At the HSEsol level, Pd2AuSn [P4/mmm, #123] (remark: doubtful: it relaxed to a cell whose proportions differ from the given one's by over 8%) shows a DOS near EF (about ±0.2 eV) of 0.295 states/eV per atom, a ⟨vF⟩ of 7.752 10⁵ m/s, an arithmetic mean of the Voigt and Reuss shear moduli of 32.13 GPa, a Young's modulus E in the Hill approximation of 90.64 GPa, an elastic tensor component C11 of 240.3 GPa and an elastic tensor component C12 of 93.75 GPa.
According to r2SCAN meta-GGA, BeHgSi2As4 [I-4] has a ρ of 5.483 g/cm3, a mean nearest-neighbour distance of 2.357 angstrom, a cell parameter a of 5.593 angstrom, a c of 10.95 angstrom and a mean distance d_avg of the 4 nearest atoms from the Hg site of 2.590 angstrom.
At the HSE06 hybrid DFT level, In2S3 [R-3c] shows a cell parameter a of 6.586 angstrom, a c of 17.66 angstrom, a ρ of 4.892 g/cm3, a mean nearest-neighbour distance of 2.559 angstrom, a shortest In nearest-neighbour distance of 2.559 angstrom and a largest In–ligand distance in the first coordination shell of 2.706 angstrom. Experiment gives it a = 6.561, c = 17.57 Å (diffraction). Experiment gives In2S3 (I41/amd) a density of 4.63 g/cm³.
At the GGA-PBEsol level, BaSrIrMg [R3m, #160] (-1.2% biaxial strain in the (0001) plane) (remark: doubtful) shows a ⟨vF⟩ of 3.168 10⁵ m/s.
At the DFT-LDA level, InAlS2 [C2/m, #12] (remark: doubtful: it includes the strain energy of another functional's geometry) shows a heat of formation of -0.89 eV atom⁻¹.
At the GGA-PBEsol level, Fe2Ni5Pd5 [Pmm2, #25] (Pmm2 order with 67% unlike pairs) shows a volume per atom of 12.4 Å^3/atom.
According to OFR2, alpha-Cr (-0.5% biaxial strain in the (001) plane) has a DOS near EF (about ±0.2 eV) of 0.650 states/eV per atom, a ⟨vF⟩ of 5.491 10⁵ m/s, a strain energy Es of 1.063 meV atom⁻¹ and a ⟨σ∥⟩ (tension positive) of -3.084 GPa.
At the r2SCAN meta-GGA level, FeIr4Al3 [P4/mmm] shows a transverse wave speed cT in a polycrystalline solid of 2.841 km/s and an elastic Debye temperature θD of 397.4 K.
According to RPA@r2SCAN, infinite-layer SrCuO2 [P4/mmm, #123] (remark: doubtful: it includes the strain energy of another functional's geometry) has a heat of formation of -1.91 eV atom⁻¹.
At the r2SCAN meta-GGA level, Os3Pd4 [C2/m, #12] (on the lattice of Fe3Pd4) shows a bulk modulus of 321 GPa.
At the MVS level, PdGa5 [I4/mcm, #140] shows a calculated band-gap energy of 0.00 eV. In the lab, it shows a band gap of 0 eV (a metal, no gap).
According to r2SCAN meta-GGA, orthorhombic Bi2Se3 (+1.5% biaxial strain in the (001) plane, other dimensions held) has a reciprocal of the direction-averaged inverse hole effective mass of 0.561 m0, a strain energy Es of 2.278 meV atom⁻¹ and a ⟨σ∥⟩ (tension positive) of 0.828 GPa. Measurements on unstrained Bi2Se3 (R-3m) find a hole mass of 0.12 m_e.